U₄Zr₅C₉ [No. 139] was studied in r2SCAN meta-GGA (remark: the magnetic order is undecided), where its largest atomic magnetic moment equals 0.44 Bohr magnetons, its magnetization equals 0.09 T, its absolute spin polarisation at the Fermi level equals 8 % and its min(E_non-FM) − EFM equals 0.0 meV per magnetic atom.
Tb2MnSe4 [Pnma] was studied in HSE06 hybrid DFT (remark: 4f levels left out), where its calculated electronic band gap equals 2.61 eV.
Within r2SCAN+rVV10, CsSn₇Se₁₄ [No. 148] is found to have a bulk modulus of 16 GPa.
InAl2Sb3 [P-4m2] was studied in r2SCAN+rVV10, where its E_form equals -0.22 eV per atom.
V₂W₁₀N₁₃ [No. 127] was studied in r2SCAN meta-GGA, where its largest atomic magnetic moment equals 0.75 Bohr magnetons, its magnetization equals 0.00 T, its absolute spin polarisation at the Fermi level equals 0.00 % and its min(E_non-FM) − EFM equals -13 meV per magnetic atom.
Within r2SCAN+rVV10, CsRbTe₃ [No. 36] is found to have a shear modulus of 9 GPa and a Young's modulus of 21 GPa.
trigonal yttrium oxysulfide was studied in r2SCAN+rVV10, where its calculated electronic band gap equals 3.39 eV. When it is measured, the band gap is 4.6 eV.
tetragonal zircon bismuth vanadate [No. 141] was studied in r2SCAN meta-GGA, where its r2SCAN-calculated ε_inf equals 5.33.
calcium strontium orthosilicate [No. 14] was studied in r2SCAN meta-GGA, where its E_form equals -3.31 eV per atom.
The (10-1) surface of Ti4F15 [P21] was studied in r2SCAN+U+rVV10, where its ionization potential equals 7.20 eV.
Within HSE06 hybrid DFT, chalcopyrite zinc germanium phosphide is found to have an E_form of -0.28 eV per atom. As measured, it has a formation enthalpy of -96.7 kJ/mol.
Within HSE06 hybrid DFT, CaCu₂O₄ [No. 68] is found to have a calculated smallest direct gap of 2.71 eV.